DFT results

| Formula | Space group | System | Theory | Remark | Calculated minimum direct energy gap [eV] | measured |
|---|---|---|---|---|---|---|
| rhombohedral zinc silicon nitride | R3m | (10-10) biaxial strain, ε∥ = +3%, ε⊥ = 0 | PBEsol+D3(BJ) | - | 0.451 | - |
| orthorhombic ordered Sc0.75In0.25N | Pmmm | - | r²SCAN0 | - | 2.796 | - |
| rhombohedral ZrRuN2 | R-3m | strained +2.4% in shear between [0001] and [1-100] | DFT (PBEsol) | - | 0.672 | - |
| orthorhombic Ga2AlAs3 | Imm2 | [010] axis strained uniaxially by +1.6% | PBE+D3 | - | 0.662 | - |
| orthorhombic Pb3HfTi2O9 | Cmmm | - | rSCAN | - | 2.480 | - |
| trigonal ordered Ga0.75Al0.25As | P3m1 | uniaxial strain ∥ [0001]: +1.5%, transverse dimensions constant | HSEsol | - | 1.260 | Ga0.75Al0.25As (alloy, F-43m): band gap 1.81 eV (film, 300 K, direct, reflectivity) |
| monoclinic ordered Ge0.5Si2.5N4 | Pm | (001) plane strained biaxially by +0.8% | vdW-DF2 | - | 4.275 | - |
| tetragonal Li6NBr3 | I4/m | - | r2SCAN meta-GGA | - | 2.911 | - |
| monoclinic ordered Hf0.25Zr0.75O2 | C2/m | [010] axis strained uniaxially by -3% | DFT (PBE) | - | 3.606 | - |
| tetragonal lutetium tantalate | P-4m2 | - | GW (G0W0 from PBE) | doubtful | 2.785 | - |
| rhombohedral Li2TaNbO6 | R3 | (0001) biaxial strain, ε∥ = -1.5%, ε⊥ = 0 | DFT (PBEsol) | - | 4.113 | - |
| orthorhombic lithium orthotantalate | Pmn21 | [001] axis strained uniaxially by +0.5% | HSE06 hybrid DFT | - | 7.237 | unstrained Li3TaO4 (alloy, Fm-3m): smallest direct gap 4.95 eV (diffuse reflectance) |
| trigonal Rb4GaVF12 | P-3m1 | [0001] axis strained uniaxially by -3% | HSE06 hybrid DFT | - | 2.712 | - |
| tetragonal HfSnO4 | P4/mmm | at 4 GPa | AM05 | - | 0.974 | - |
| orthorhombic AlGaAsP | Pmm2 | (010) biaxial strain, ε∥ = +2.4%, ε⊥ = 0 | HSE06@PBE | - | 2.058 | - |
| monoclinic Pb3GeTeSe3 | Cm | - | r2SCAN meta-GGA | - | 0.460 | - |